Relaxed structures from a DFT study of Na on Si's site in Si2CN4 (Aea2)

They can include metastable forms and reference structures, such as a clean host or a free molecule. Learned potentials proposed many of the starting structures, and made any amorphous part.

A periodic cell (C12N48NaSi23, charge -3), relaxed in r2SCAN with forces of up to 0.25 eV/Å left:
84
Lattice="10.9346 0 0 5.4673 -6.963 -7.2743 5.4673 6.963 -7.2743" pbc="T T T"
C 16.37 0.068 -14.387
C 10.827 -0.315 -13.581
N 10.691 0.614 -12.848
N 13.795 -1.116 -11.955
C 19.047 -0.033 -11.907
N 18.749 1.133 -11.898
N 19.261 -1.22 -11.844
C 13.662 0.079 -11.802
N 13.541 1.26 -11.585
Si 7.674 -4.206 -9.771
Si 13.182 -4.068 -9.719
Si 15.967 -2.906 -9.703
Si 10.395 -2.785 -9.734
Si 16.932 2.772 -9.738
Si 11.497 2.882 -9.748
Si 8.711 4.087 -9.703
Si 14.256 4.189 -9.718
N 10.704 -1.13 -9.516
C 16.446 -0.056 -9.49
C 10.932 0.055 -9.527
N 11.153 1.24 -9.452
N 16.504 1.156 -9.505
N 16.38 -1.254 -9.418
N 17.074 -4.019 -9.243
N 11.659 -3.704 -8.985
N 8.907 -3.22 -8.997
N 14.395 -3.128 -8.975
N 7.522 3.073 -8.962
N 12.999 3.265 -8.971
N 10.249 3.796 -8.962
N 15.748 3.755 -8.971
Si 11.504 -4.064 -7.305
Si 8.712 -2.929 -7.286
Si 14.222 -2.699 -7.286
N 13.459 -1.14 -7.274
Si 7.694 2.752 -7.278
Si 13.157 2.892 -7.3
Si 10.394 4.185 -7.301
Si 15.955 4.16 -7.305
Na 5.7 -4.802 -7.205
C 13.504 0.06 -7.178
N 11.088 -5.705 -7.1
N 8.318 -1.253 -7.095
C 8.225 -0.057 -7.065
N 5.533 5.722 -7.149
N 10.715 5.838 -7.078
N 8.147 1.155 -6.976
N 13.53 1.265 -7.039
N 13.025 -3.775 -6.561
N 10.33 -3.06 -6.577
N 11.646 3.272 -6.551
N 8.881 3.8 -6.561
N 14.405 3.839 -6.583
N 7.713 -3.961 -6.512
N 15.645 -2.792 -6.493
N 6.165 3.071 -6.545
Si 13.144 -4.159 -4.888
Si 7.697 -4.104 -4.888
Si 10.429 -2.767 -4.881
Si 4.906 -2.746 -4.875
Si 6.046 2.812 -4.854
Si 11.493 2.888 -4.862
Si 14.242 4.146 -4.903
Si 8.752 4.228 -4.889
C 10.933 0.058 -4.677
N 11.017 1.258 -4.739
N 10.835 -1.142 -4.571
N 5.752 1.196 -4.49
C 5.435 0.03 -4.423
N 5.122 -1.124 -4.275
N 13.078 3.109 -4.218
N 10.271 3.895 -4.169
N 11.634 -3.756 -4.126
N 6.191 -3.66 -4.117
N 3.433 -3.279 -4.072
N 8.927 -3.103 -4.108
N 7.557 3.234 -4.127
N 4.826 3.811 -4.146
C 2.774 -0.067 -2.271
N 2.78 1.134 -2.342
N 2.777 -1.275 -2.158
N 8.453 -1.131 -2.155
C 8.255 0.059 -2.193
N 8.051 1.248 -2.172

A periodic cell (C12N48NaSi23, charge -1), relaxed in r2SCAN with forces of up to 0.25 eV/Å left:
84
Lattice="10.9346 0 0 5.4673 -6.963 -7.2743 5.4673 6.963 -7.2743" pbc="T T T"
C 16.439 0.044 -14.291
N 19.303 1.294 -12.08
C 19.21 0.092 -11.939
N 14.036 -1.145 -11.794
N 19.157 -1.104 -11.769
C 13.635 0.002 -11.786
N 13.222 1.136 -11.724
N 10.225 -2.992 -11.321
N 17.096 3.015 -11.342
Si 7.778 -4.343 -9.716
Si 13.085 -4.128 -9.668
Si 16.936 2.61 -9.658
Si 11.472 2.887 -9.681
Si 14.247 4.129 -9.71
Si 15.917 -3.106 -9.61
Si 10.316 -2.743 -9.611
Si 8.69 4.077 -9.586
N 16.637 0.913 -9.451
C 16.585 -0.306 -9.408
C 10.873 0.067 -9.37
N 11.145 1.241 -9.397
N 16.553 -1.525 -9.33
N 10.59 -1.105 -9.291
N 17.031 -4.466 -9.151
N 11.586 -3.701 -8.918
N 14.382 -3.29 -8.88
N 8.803 -3.221 -8.901
N 7.511 3.016 -8.888
N 12.979 3.28 -8.917
N 15.736 3.667 -8.937
N 10.235 3.781 -8.879
N 16.474 -5.615 -8.576
N 16.327 6.104 -7.515
N 13.626 -1.041 -7.384
Si 15.94 4.377 -7.364
Si 11.46 -4.065 -7.234
Si 8.609 -2.917 -7.185
Si 14.206 -2.672 -7.238
C 13.662 0.149 -7.186
Si 7.65 2.803 -7.177
Si 13.217 2.95 -7.244
Si 10.421 4.17 -7.218
N 11.2 -5.734 -6.991
N 8.296 -1.215 -6.979
N 13.7 1.348 -6.967
N 10.762 5.816 -6.99
C 8.074 -0.034 -6.921
N 7.847 1.162 -6.805
N 7.527 -3.949 -6.493
N 12.946 -3.624 -6.482
N 10.225 -3.144 -6.5
N 11.684 3.239 -6.477
N 6.182 3.449 -6.478
N 8.919 3.759 -6.464
N 14.407 4.038 -6.54
N 15.613 -2.863 -6.406
Na 5.375 -5.093 -6.242
Si 7.615 -4.136 -4.865
Si 13.184 -4.068 -4.842
Si 10.423 -2.905 -4.811
Si 4.883 -2.614 -4.792
Si 11.521 2.758 -4.827
Si 5.954 2.995 -4.825
Si 8.779 4.156 -4.785
Si 14.179 4.259 -4.827
N 11.25 1.086 -4.695
C 11.045 -0.102 -4.609
N 5.511 1.373 -4.649
N 10.859 -1.289 -4.471
C 5.381 0.18 -4.497
N 5.235 -1.003 -4.283
N 6.106 -3.678 -4.077
N 8.91 -3.274 -4.072
N 13.034 3.18 -4.08
N 7.479 3.277 -4.056
N 3.377 -3.086 -3.99
N 10.254 3.642 -4.044
N 2.962 1.065 -2.364
C 8.177 -0.007 -2.252
N 8.516 -1.166 -2.218
N 7.843 1.155 -2.243
C 2.866 -0.121 -2.149
N 2.775 -1.296 -1.884
C 11.035 0.201 -0.875

A periodic cell (C12N48NaSi23, charge +1, atomic moments summing to 1.4 μB), relaxed in r2SCAN with forces of up to 0.47 eV/Å left:
84
Lattice="10.9346 0 0 5.4673 -6.963 -7.2743 5.4673 6.963 -7.2743" pbc="T T T"
C 16.478 0.016 -14.284
N 19.281 1.297 -12.086
N 13.164 1.131 -11.997
C 13.628 0.009 -11.91
C 19.166 0.095 -11.923
N 14.049 -1.119 -11.795
N 19.118 -1.098 -11.742
N 10.223 -2.983 -11.329
N 17.092 3.021 -11.346
Si 7.832 -4.336 -9.736
Si 13.081 -4.132 -9.683
Si 16.941 2.626 -9.663
Si 11.468 2.876 -9.655
Si 14.225 4.128 -9.697
Si 15.878 -3.023 -9.616
Si 10.347 -2.736 -9.627
Si 8.698 4.075 -9.597
N 11.169 1.221 -9.462
C 16.58 -0.277 -9.378
C 10.904 0.049 -9.37
N 16.616 0.937 -9.432
N 16.565 -1.499 -9.283
N 10.637 -1.122 -9.239
N 17.026 -4.452 -9.091
N 11.578 -3.733 -8.927
N 14.358 -3.257 -8.896
N 8.811 -3.185 -8.921
N 7.511 3.03 -8.891
N 12.979 3.255 -8.906
N 15.736 3.69 -8.942
N 10.231 3.77 -8.873
N 16.456 -5.522 -8.522
N 16.306 6.13 -7.62
Si 15.904 4.327 -7.358
Si 11.461 -4.109 -7.25
N 13.852 -1.039 -7.275
Si 8.658 -2.793 -7.241
Si 14.228 -2.708 -7.239
Si 7.642 2.841 -7.18
Si 13.208 2.935 -7.232
Si 10.424 4.159 -7.213
C 13.778 0.153 -7.115
N 11.267 -5.768 -6.97
N 8.339 -1.15 -6.986
N 10.774 5.796 -6.993
C 8.071 0.025 -6.91
N 13.719 1.353 -6.928
N 7.799 1.2 -6.776
N 7.501 -3.806 -6.512
N 12.923 -3.591 -6.488
N 10.177 -3.234 -6.501
N 11.671 3.206 -6.473
N 6.174 3.482 -6.477
N 8.917 3.77 -6.46
N 14.384 4.055 -6.53
N 15.623 -3.096 -6.395
Na 5.209 -5.406 -5.876
Si 13.173 -4.057 -4.852
Si 7.599 -4.112 -4.839
Si 10.404 -2.93 -4.813
Si 4.894 -2.655 -4.8
Si 11.509 2.741 -4.828
Si 5.95 2.998 -4.826
Si 8.779 4.163 -4.786
Si 14.165 4.274 -4.81
N 5.505 1.378 -4.658
N 10.824 -1.303 -4.553
C 11.018 -0.111 -4.616
C 5.386 0.177 -4.589
N 11.227 1.081 -4.614
N 5.254 -1.021 -4.468
N 6.117 -3.683 -4.054
N 8.898 -3.296 -4.055
N 13.023 3.164 -4.077
N 7.474 3.296 -4.062
N 3.382 -3.084 -4.005
N 10.258 3.651 -4.032
C 8.175 -0.007 -2.276
N 2.963 1.08 -2.304
N 7.877 1.163 -2.258
N 8.496 -1.172 -2.246
C 2.88 -0.116 -2.131
N 2.794 -1.294 -1.896
C 11.05 0.249 -0.879

A periodic cell (C12N48NaSi23, charge +3), relaxed in r2SCAN:
84
Lattice="10.9346 0 0 5.4673 -6.963 -7.2743 5.4673 6.963 -7.2743" pbc="T T T"
C 16.455 0.016 -14.286
C 11.735 0.088 -13.706
N 12.354 1.065 -13.296
N 19.088 1.263 -12.019
Si 13.029 2.116 -11.938
N 13.767 -1.408 -11.752
C 19.198 0.073 -11.805
N 19.368 -1.11 -11.612
N 11.587 2.918 -11.38
C 13.688 -0.29 -11.337
N 13.579 0.86 -10.927
Si 14.141 4.06 -9.863
Si 13.181 -4.265 -9.769
Si 10.455 -2.96 -9.775
Si 15.782 -2.643 -9.783
Si 8.809 4.276 -9.785
Si 11.455 2.749 -9.655
Si 16.924 3.009 -9.744
Si 7.638 -4.086 -9.574
N 16.126 -1.018 -9.595
C 16.351 0.179 -9.553
N 16.576 1.357 -9.468
N 11.051 1.052 -9.305
C 10.812 -0.095 -9.128
N 11.662 -3.899 -9.017
N 8.936 -3.171 -8.975
N 14.309 -3.137 -9.048
N 12.984 3.148 -8.958
N 7.523 3.383 -9.034
N 10.266 3.77 -8.971
N 15.686 4.01 -8.997
N 10.528 -1.311 -8.919
N 17.037 -3.443 -8.732
Si 9.382 -2.131 -7.688
N 6.036 -3.478 -7.416
Si 14.192 -2.69 -7.4
Si 7.652 2.966 -7.373
Si 11.533 -4.161 -7.309
Si 13.242 2.937 -7.265
Si 10.463 4.145 -7.281
Si 15.932 4.464 -7.28
N 7.856 1.283 -7.167
Na 14.599 -6.067 -7.089
N 13.927 -1.075 -7.071
C 8.093 0.119 -7.104
N 10.815 5.79 -7.064
N 8.297 -1.09 -6.996
C 13.836 0.139 -7.036
N 11.183 -5.753 -6.895
N 13.753 1.337 -6.945
N 5.531 6.15 -6.903
N 15.872 -3.128 -6.743
N 13.097 -3.764 -6.605
N 10.347 -3.077 -6.642
N 6.164 3.36 -6.592
N 8.944 3.762 -6.555
N 11.696 3.185 -6.517
N 14.371 4.07 -6.532
Si 5.992 2.773 -4.974
Si 13.173 -4.045 -4.887
Si 5.095 -2.89 -4.902
Si 10.284 -2.877 -4.935
Si 8.752 3.97 -4.871
C 5.557 -0.073 -4.806
N 5.528 1.136 -4.828
Si 11.527 2.737 -4.849
Si 14.196 4.233 -4.798
N 5.592 -1.287 -4.749
N 11.2 1.085 -4.661
N 10.408 -1.206 -4.593
C 10.814 -0.065 -4.643
N 8.805 -3.527 -4.255
N 11.641 -3.68 -4.175
N 3.514 -3.092 -4.204
N 7.532 2.957 -4.184
N 4.839 3.811 -4.161
N 10.273 3.677 -4.093
N 12.981 3.222 -4.01
N 8.142 -1.264 -2.564
C 8.158 -0.082 -2.367
N 3.09 -1.021 -2.288
C 2.665 0.101 -2.168
N 8.196 1.112 -2.06
N 2.231 1.226 -1.992

A periodic cell (C12N48NaSi23, charge -2, atomic moments summing to 0.7 μB), relaxed in r2SCAN with forces of up to 0.17 eV/Å left:
84
Lattice="10.9346 0 0 5.4673 -6.963 -7.2743 5.4673 6.963 -7.2743" pbc="T T T"
C 16.39 0.045 -14.385
C 10.904 -0.354 -13.52
N 10.868 0.536 -12.729
N 13.843 -1.107 -11.969
N 19.232 -1.211 -11.86
C 19.061 -0.018 -11.92
C 13.721 0.088 -11.87
N 18.823 1.162 -11.917
N 13.64 1.286 -11.71
Si 7.673 -4.199 -9.779
Si 13.171 -4.064 -9.719
Si 15.966 -2.908 -9.697
Si 10.395 -2.774 -9.748
Si 16.925 2.772 -9.733
Si 11.483 2.877 -9.729
Si 8.703 4.108 -9.698
Si 14.241 4.204 -9.7
N 10.692 -1.129 -9.492
C 16.44 -0.057 -9.483
C 10.935 0.053 -9.519
N 11.174 1.233 -9.451
N 16.519 1.154 -9.497
N 16.356 -1.254 -9.412
N 17.093 -3.995 -9.194
N 11.643 -3.701 -8.986
N 8.895 -3.194 -9.008
N 14.396 -3.142 -8.974
N 7.513 3.094 -8.963
N 12.99 3.261 -8.971
N 10.237 3.792 -8.962
N 15.738 3.762 -8.98
Si 11.495 -4.093 -7.318
Si 8.718 -2.844 -7.336
Si 14.232 -2.718 -7.291
N 13.536 -1.14 -7.261
Si 7.68 2.785 -7.282
Si 13.158 2.886 -7.299
Si 10.397 4.174 -7.301
Si 15.936 4.172 -7.312
Na 5.598 -4.955 -7.242
C 13.548 0.06 -7.168
N 5.49 5.748 -7.168
N 11.108 -5.727 -7.101
C 8.188 -0.034 -7.052
N 10.735 5.818 -7.069
N 8.272 -1.238 -7.048
N 8.12 1.169 -6.989
N 13.537 1.264 -7.032
N 12.994 -3.742 -6.553
N 10.252 -3.156 -6.563
N 11.638 3.246 -6.556
N 8.884 3.799 -6.559
N 14.393 3.842 -6.58
N 7.663 -3.914 -6.521
N 15.666 -2.893 -6.49
N 6.161 3.1 -6.548
Si 13.136 -4.142 -4.884
Si 10.413 -2.785 -4.875
Si 4.896 -2.75 -4.865
Si 6.031 2.831 -4.861
Si 11.489 2.872 -4.87
Si 8.757 4.213 -4.887
Si 14.224 4.156 -4.905
Si 7.681 -4.089 -4.819
N 10.84 -1.164 -4.66
C 10.942 0.04 -4.704
N 11.035 1.239 -4.705
C 5.44 0.038 -4.458
N 5.726 1.212 -4.513
N 5.16 -1.127 -4.323
N 13.062 3.115 -4.214
N 4.813 3.828 -4.151
N 10.267 3.866 -4.159
N 11.614 -3.775 -4.13
N 6.176 -3.674 -4.107
N 3.411 -3.232 -4.076
N 8.902 -3.073 -4.104
N 7.542 3.25 -4.124
N 2.791 1.157 -2.312
C 2.788 -0.045 -2.247
C 8.239 0.065 -2.192
N 8.025 1.252 -2.182
N 2.797 -1.252 -2.131
N 8.45 -1.121 -2.142

A periodic cell (C12N48NaSi23, atomic moments summing to 0.7 μB), relaxed in r2SCAN with forces of up to 0.21 eV/Å left:
84
Lattice="10.9346 0 0 5.4673 -6.963 -7.2743 5.4673 6.963 -7.2743" pbc="T T T"
C 16.48 0.016 -14.284
N 19.295 1.302 -12.088
N 13.17 1.141 -11.984
C 13.617 0.013 -11.911
C 19.187 0.099 -11.929
N 14.028 -1.119 -11.806
N 19.139 -1.094 -11.748
N 10.226 -2.985 -11.33
N 17.091 3.015 -11.346
Si 7.772 -4.332 -9.72
Si 13.083 -4.137 -9.678
Si 16.932 2.621 -9.657
Si 14.236 4.121 -9.687
Si 15.913 -3.096 -9.609
Si 10.334 -2.747 -9.628
Si 11.466 2.877 -9.65
Si 8.688 4.089 -9.592
N 11.163 1.22 -9.451
C 16.576 -0.295 -9.39
C 10.9 0.046 -9.37
N 16.625 0.923 -9.44
N 16.547 -1.515 -9.3
N 10.634 -1.126 -9.246
N 17.029 -4.459 -9.148
N 11.577 -3.73 -8.924
N 14.37 -3.284 -8.894
N 8.804 -3.189 -8.917
N 7.508 3.034 -8.888
N 12.978 3.253 -8.905
N 15.739 3.689 -8.935
N 10.227 3.773 -8.873
N 16.505 -5.563 -8.476
N 16.301 6.129 -7.492
Si 15.917 4.402 -7.36
N 13.825 -1.049 -7.298
Si 11.466 -4.104 -7.247
Si 8.654 -2.795 -7.241
Si 14.241 -2.718 -7.244
Si 7.631 2.851 -7.177
Si 13.217 2.936 -7.229
Si 10.425 4.156 -7.212
C 13.765 0.143 -7.131
N 11.267 -5.767 -6.973
N 8.354 -1.143 -6.988
N 10.78 5.795 -6.99
C 8.083 0.031 -6.914
N 13.717 1.344 -6.941
N 7.811 1.206 -6.78
N 7.495 -3.782 -6.488
N 12.925 -3.591 -6.482
N 10.175 -3.239 -6.498
N 11.672 3.204 -6.477
N 6.165 3.477 -6.482
N 8.914 3.778 -6.465
N 14.386 4.052 -6.53
N 15.628 -3.061 -6.39
Na 5.237 -5.387 -5.999
Si 7.593 -4.104 -4.825
Si 13.178 -4.057 -4.847
Si 10.404 -2.931 -4.809
Si 4.888 -2.651 -4.801
Si 11.506 2.747 -4.824
Si 5.952 3.003 -4.835
Si 8.777 4.163 -4.788
Si 14.169 4.268 -4.815
N 11.222 1.079 -4.66
N 5.509 1.38 -4.655
N 10.828 -1.305 -4.557
C 11.018 -0.112 -4.632
C 5.386 0.18 -4.572
N 5.253 -1.016 -4.436
N 13.021 3.173 -4.084
N 7.475 3.292 -4.058
N 6.112 -3.675 -4.044
N 8.9 -3.296 -4.048
N 3.378 -3.077 -3.997
N 10.25 3.659 -4.045
C 8.174 -0.013 -2.276
N 2.976 1.093 -2.311
N 7.861 1.153 -2.265
N 8.493 -1.178 -2.248
C 2.879 -0.1 -2.131
N 2.793 -1.28 -1.893
C 11.022 0.228 -0.853

A periodic cell (C12N48NaSi23, charge +2, atomic moments summing to 0.7 μB), relaxed in r2SCAN with forces of up to 0.17 eV/Å left:
84
Lattice="10.9346 0 0 5.4673 -6.963 -7.2743 5.4673 6.963 -7.2743" pbc="T T T"
C 16.443 0.017 -14.296
C 11.74 0.065 -13.698
N 12.353 1.042 -13.286
N 19.082 1.255 -12.041
Si 13.006 2.122 -11.937
N 13.747 -1.401 -11.751
C 19.199 0.065 -11.836
N 19.371 -1.116 -11.631
N 11.57 2.917 -11.379
C 13.682 -0.284 -11.333
N 13.578 0.869 -10.929
Si 14.134 4.068 -9.857
Si 13.186 -4.253 -9.756
Si 10.443 -2.973 -9.771
Si 15.822 -2.675 -9.753
Si 8.805 4.275 -9.79
Si 11.447 2.749 -9.658
Si 16.914 2.994 -9.742
Si 7.591 -4.071 -9.567
N 16.07 -1.009 -9.622
C 16.328 0.174 -9.553
N 16.578 1.352 -9.449
N 11.053 1.044 -9.302
C 10.812 -0.104 -9.124
N 11.653 -3.908 -9.019
N 8.924 -3.172 -8.982
N 14.31 -3.128 -9.04
N 12.978 3.149 -8.958
N 7.51 3.395 -9.031
N 10.256 3.759 -8.966
N 15.683 4.01 -8.998
N 10.526 -1.318 -8.916
N 17.036 -3.493 -8.792
Si 9.36 -2.148 -7.694
N 6.123 -3.43 -7.379
Si 14.224 -2.721 -7.375
Si 7.647 2.98 -7.371
Si 11.517 -4.158 -7.309
Si 13.23 2.914 -7.263
Si 10.456 4.145 -7.28
Si 15.922 4.453 -7.278
Na 14.913 -5.75 -7.164
N 7.876 1.303 -7.172
N 13.916 -1.093 -7.071
C 8.118 0.14 -7.108
N 10.825 5.787 -7.077
N 8.331 -1.064 -6.994
C 13.826 0.117 -7.039
N 13.741 1.319 -6.95
N 11.14 -5.749 -6.903
N 5.532 6.136 -6.906
N 15.805 -3.222 -6.697
N 13.059 -3.752 -6.603
N 10.323 -3.078 -6.639
N 6.161 3.357 -6.586
N 8.932 3.779 -6.551
N 11.682 3.178 -6.517
N 14.367 4.046 -6.534
Si 5.996 2.759 -4.97
Si 13.156 -4.055 -4.897
Si 5.065 -2.906 -4.944
Si 10.274 -2.876 -4.929
Si 8.755 3.982 -4.86
C 5.552 -0.087 -4.8
N 5.533 1.127 -4.833
Si 11.523 2.748 -4.842
Si 14.195 4.22 -4.801
N 5.575 -1.299 -4.728
N 11.193 1.091 -4.662
N 10.413 -1.204 -4.592
C 10.814 -0.061 -4.643
N 8.791 -3.518 -4.253
N 11.625 -3.693 -4.176
N 3.493 -3.111 -4.199
N 7.536 2.96 -4.178
N 4.839 3.796 -4.158
N 10.273 3.694 -4.096
N 12.987 3.207 -4.026
N 8.137 -1.257 -2.548
N 3.129 -1.023 -2.293
C 8.158 -0.077 -2.337
C 2.715 0.108 -2.172
N 8.198 1.118 -2.036
N 2.3 1.233 -1.998

A periodic cell (C24N96NaSi47, charge -3), relaxed in r2SCAN:
168
Lattice="0 -13.9259 0 0 0 -14.5487 10.9346 -6.963 -7.2743" pbc="T T T"
N 10.915 -8.208 -21.726
N 10.139 -16.812 -21.039
C 10.839 -7.337 -20.808
N 10.782 -20.375 -20.016
Si 7.652 -18.099 -19.409
Si 10.358 -16.705 -19.425
Si 8.748 -9.79 -19.425
C 8.093 -7.01 -19.164
N 8.273 -8.205 -19.113
N 7.827 -5.837 -19.143
C 10.872 -13.92 -18.981
N 10.601 -15.084 -18.85
N 7.558 -10.804 -18.672
N 10.267 -10.124 -18.673
N 8.871 -17.199 -18.607
Si 8.709 -16.799 -16.966
Si 7.701 -11.144 -16.993
Si 4.935 -9.836 -16.975
Si 10.412 -9.742 -17.004
Si 5.977 -4.182 -16.977
C 5.455 -7.007 -16.755
N 8.265 -15.177 -16.683
C 8.182 -13.975 -16.731
N 8.089 -12.77 -16.712
N 5.342 -8.205 -16.722
N 10.763 -8.116 -16.734
N 5.568 -5.804 -16.731
N 3.43 -10.206 -16.254
N 7.49 -17.772 -16.209
N 10.232 -17.108 -16.216
N 6.186 -10.792 -16.244
N 8.908 -10.153 -16.242
N 4.764 -3.215 -16.225
Si 4.903 -16.754 -14.558
Si 6.027 -11.108 -14.557
Si 8.756 -9.793 -14.566
Si 7.639 -18.087 -14.532
Si 10.386 -16.753 -14.549
Si 3.234 -9.924 -14.544
Si 2.211 -4.241 -14.541
Na 0.221 -11.864 -14.441
N 5.269 -15.121 -14.312
N 10.707 -15.104 -14.29
C 5.467 -13.931 -14.321
C 10.906 -13.917 -14.339
N 5.682 -12.746 -14.271
N 2.883 -8.242 -14.34
N 8.368 -8.168 -14.311
C 2.762 -7.048 -14.327
C 8.178 -6.978 -14.298
N 2.668 -5.836 -14.255
N 7.983 -5.791 -14.222
N 6.129 -17.705 -13.792
N 8.867 -17.12 -13.808
N 2.222 -10.951 -13.777
N 7.56 -10.777 -13.818
N 4.86 -10.089 -13.845
N 10.27 -10.13 -13.807
N 0.683 -3.905 -13.812
N 3.396 -3.196 -13.808
Si 2.21 -11.104 -12.154
Si 4.944 -9.77 -12.162
Si 8.726 -16.754 -12.125
Si 7.694 -11.104 -12.133
Si 10.435 -9.787 -12.121
Si 0.538 -4.176 -12.127
Si 5.97 -4.126 -12.114
Si 3.24 -2.766 -12.146
N 2.885 -15.072 -11.906
N 8.295 -15.126 -11.91
C 8.187 -13.927 -11.899
N 5.356 -8.141 -11.882
C 5.46 -6.942 -11.888
C 2.733 -13.874 -11.775
N 8.072 -12.726 -11.834
N 10.851 -8.177 -11.847
N 5.566 -5.74 -11.828
N 0.204 -5.775 -11.745
N 2.614 -12.694 -11.571
N 7.495 -17.716 -11.378
N 10.235 -17.087 -11.413
N 0.707 -10.651 -11.381
N 6.179 -10.73 -11.398
N 3.454 -10.106 -11.374
N 8.91 -10.131 -11.393
N 2.047 -3.755 -11.381
N 4.762 -3.134 -11.385
Si 7.656 -18.065 -9.694
Si 10.456 -16.904 -9.669
Si 4.919 -16.707 -9.711
Si 0.545 -11.058 -9.74
Si 6.023 -11.073 -9.721
Si 3.291 -9.753 -9.721
Si 8.779 -9.79 -9.706
Si 2.206 -4.112 -9.714
N 5.24 -15.07 -9.461
C 0.006 -13.882 -9.496
C 5.458 -13.886 -9.477
N 8.43 -8.155 -9.469
C 8.186 -6.975 -9.481
C 2.768 -6.924 -9.459
N 10.815 -15.235 -9.414
N 0.183 -12.693 -9.425
N 5.673 -12.702 -9.431
N 2.961 -8.112 -9.425
N 7.92 -5.799 -9.446
N 2.584 -5.732 -9.422
N 6.134 -17.666 -8.959
N 8.885 -17.154 -8.958
N 2.053 -10.686 -8.956
N 7.532 -10.726 -8.967
N 10.264 -10.227 -8.964
N 4.81 -10.112 -8.964
N 0.694 -3.747 -8.966
N 3.411 -3.14 -8.95
Si 8.713 -16.696 -7.281
N 7.968 -15.127 -7.305
Si 2.208 -11.061 -7.29
Si 7.71 -11.112 -7.294
Si 4.977 -9.763 -7.292
Si 10.462 -9.792 -7.294
Si 0.538 -4.133 -7.299
Si 5.979 -4.11 -7.283
Si 3.253 -2.789 -7.272
C 8.035 -13.933 -7.181
C 2.721 -13.895 -7.058
N 2.591 -12.699 -7.059
C 5.45 -6.935 -7.072
N 0.166 -5.762 -7.057
N 5.52 -5.732 -7.075
N 2.851 -15.096 -7
N 8.082 -12.729 -7.015
N 5.37 -8.139 -7.016
N 3.458 -10.114 -6.561
N 7.485 -17.726 -6.529
N 0.699 -10.711 -6.53
N 6.188 -10.739 -6.545
N 8.918 -10.148 -6.544
N 2.046 -3.782 -6.536
N 4.765 -3.139 -6.521
Si 6.039 -11.121 -4.875
Si 3.31 -9.814 -4.872
Si 2.202 -4.173 -4.863
Si 4.915 -16.75 -4.833
Si 0.55 -11.088 -4.836
C 0.031 -13.936 -4.658
N 5.658 -12.752 -4.658
N 0.147 -12.741 -4.708
C 5.451 -13.936 -4.621
N 2.952 -8.18 -4.59
C 2.768 -6.992 -4.644
N 2.591 -5.799 -4.647
N 5.237 -15.119 -4.529
N 2.118 -10.805 -4.186
N 6.134 -17.708 -4.094
N 4.827 -10.16 -4.121
N 0.686 -3.846 -4.113
N 3.403 -3.209 -4.096
Si 2.191 -11.183 -2.468
N 2.779 -12.799 -2.358
Si 0.527 -4.252 -2.432
Si 3.231 -2.872 -2.409
C 2.795 -13.994 -2.253
C 0.022 -7.083 -2.196
N 0.155 -5.875 -2.213
N 2.838 -15.198 -2.11
N 0.658 -11.021 -1.93
N 2.049 -3.897 -1.682
